r²SCAN run on Al2MoO6 in P-31m finished: cell volume per atom = 9.3 A^3/atom
r²SCAN+rVV10 run on C3H3IN2O3 in P21/m finished: cell volume per atom = 12.6 A^3/atom
MACE-MPA-0 (machine-learned potential) run on Cu2CdGeTe4 in C2 finished: cell volume per atom = 29.9 A^3/atom
rev-vdW-DF2 run on AuSnBi in F-43m finished: ΔHf = -0.06 eV atom⁻¹
GGA-PBEsol run on ZnTiF6 in Fm-3m, at 16 GPa finished: cell volume per atom = 12.9 A^3/atom
MACE-MPA-0 (machine-learned potential) run on ThTlLiSe3 in Cmcm finished: ΔHf = -1.30 eV atom⁻¹
optPBE-vdW run on VAu in P4/mmm (remark: not the ground state; doubtful) finished: compression modulus = 171 GPa
GGA-PBEsol run on Ruddlesden–Popper bilayer strontium ruthenate in I4/mmm, biaxial ε∥ = -0.8%, (001) plane (remark: doubtful) finished: cell volume per atom = 12.9 A^3/atom; vs experiment: unstrained Sr3Ru2O7 (I4/mmm): volume 12.96 Å³/atom (diffraction)